DFT results

We ran PET-MAD-S 1.6 (machine-learned potential) on tetragonal RbBrF in I4/mmm (fixed RbIF cell) (remark: without LO-TO splitting) and found that its ω_max(Γ) is 251 1/cm.
In experiments on MgSO4 (Pnma), the highest zone-centre phonon is 1256 cm⁻¹ (powder, Raman spectroscopy). When tetragonal magnesium sulphate (MgSO₄) in I-4 is calculated with r2SCAN meta-GGA (remark: without LO-TO splitting), the ω_max(Γ) is 1152 1/cm.
We ran r2SCAN meta-GGA on Al3PAs2 in Imm2 (-3% biaxial strain in the (001) plane) (remark: without LO-TO splitting) and found that its ω_max(Γ) is 439 1/cm.
When K3O4Cl in I4/mmm is calculated with SevenNet-0 (machine-learned potential) (remark: without LO-TO splitting), the ω_max(Γ) is 1193 1/cm.
When orthorhombic Al₂B₃P₅ in Imm2 is calculated with r2SCAN meta-GGA (remark: without LO-TO splitting), the ω_max(Γ) is 728 1/cm.
We ran DFT (PBEsol) on rhombohedral intermetallic YPdAu₄ in R3m (remark: without LO-TO splitting) and found that its ω_max(Γ) is 261 1/cm.
We ran DFT (PBEsol) on orthorhombic LiScBaSSe₂ in Cmcm ((100) biaxial strain, ε = -1%) (remark: without LO-TO splitting) and found that its ω_max(Γ) is 453 1/cm.
When trigonal cadmium zinc sulfide CdZnS₂ in P3m1 is calculated with DFT (PBEsol) (remark: without LO-TO splitting), the ω_max(Γ) is 326 1/cm.
We ran DFT (PBEsol) on rhombohedral Al₅AsSb₄ in R3m (remark: without LO-TO splitting) and found that its ω_max(Γ) is 353 1/cm.
We ran MACE-MPA-0 (machine-learned potential) on orthorhombic intermetallic TaVGa in Imma ((100) biaxial strain, ε = +0.5%) (remark: without LO-TO splitting) and found that its ω_max(Γ) is 292 1/cm.
When tetragonal Ag₂Ba₂SeTeH₂ in P4mm is calculated with HISS+SOC (remark: without LO-TO splitting), the ω_max(Γ) is 832 1/cm.
When tetragonal intermetallic Ta₂Hf₂Ru in I4/mmm is calculated with DFT (PBEsol) (remark: without LO-TO splitting), the ω_max(Γ) is 188 1/cm.
When rhombohedral SnPbSSe in R-3m (-3% biaxial strain in (0001), no Poisson relaxation) is calculated with DFT (PBEsol) (remark: without LO-TO splitting), the ω_max(Γ) is 241 1/cm.
When IrPdO4 in Cmmm (+2.25% biaxial strain in the (001) plane, other dimensions held) is calculated with SevenNet-0 (machine-learned potential) (remark: without LO-TO splitting), the ω_max(Γ) is 596 1/cm.
When SrCuO6I in P312 (-0.75% uniaxial strain along [1-100]) is calculated with SevenNet-0+D3(BJ) (machine-learned potential) (remark: without LO-TO splitting), the ω_max(Γ) is 642 1/cm.
We ran DFT (PBEsol) on cubic barium lanthanum iron oxide Ba₂LaFeO₆ in Fm-3m (remark: not the ground state; without LO-TO splitting) and found that its ω_max(Γ) is 717 1/cm.
When monoclinic rubidium sodium magnesium oxide RbNaMgO₂ in C2/c ((001) biaxial strain, ε = +1.5%) is calculated with r2SCAN meta-GGA (remark: without LO-TO splitting), the ω_max(Γ) is 556 1/cm.
When SrYCd4 in I-4m2 (on the lattice of SrYGa4) is calculated with SevenNet-0 (machine-learned potential) (remark: without LO-TO splitting), the ω_max(Γ) is 255 1/cm.
When tetragonal Au₄SbPBi₂ in I-4 is calculated with MACE-MPA-0 (machine-learned potential) (remark: without LO-TO splitting), the ω_max(Γ) is 381 1/cm.
When unstrained NiTiO3 (R-3) is measured, the highest zone-centre phonon is 705 cm⁻¹ (powder, Raman spectroscopy). We ran PET-OMat-S (machine-learned potential) on ilmenite-type nickel titanium oxide ([1-100] axis strained by +4.5%, remaining dimensions unchanged) (remark: not the ground state; without LO-TO splitting) and found that its ω_max(Γ) is 653 1/cm.
We ran PET-MAD-S 1.6 (machine-learned potential) on tetragonal Ru₂ScGeP in I4mm (fixed LaRu₂GeP cell) (remark: without LO-TO splitting) and found that its ω_max(Γ) is 344 1/cm.
When orthorhombic Cu₂MgSiSe₄ in Pmn2₁ (-2.4% strain applied along the [010] axis) is calculated with r2SCAN meta-GGA (remark: without LO-TO splitting), the ω_max(Γ) is 422 1/cm.
We ran r2SCAN meta-GGA on CsAgCdO2 in C2/m (on the lattice of CsNaCdO2) (remark: without LO-TO splitting) and found that its ω_max(Γ) is 482 1/cm.
We ran r2SCAN+D3(BJ) on orthorhombic copper(II) metasilicate (CuSiO₃) in Pmma ((001) biaxial strain, ε = -1%) (remark: not the ground state; without LO-TO splitting) and found that its ω_max(Γ) is 1092 1/cm.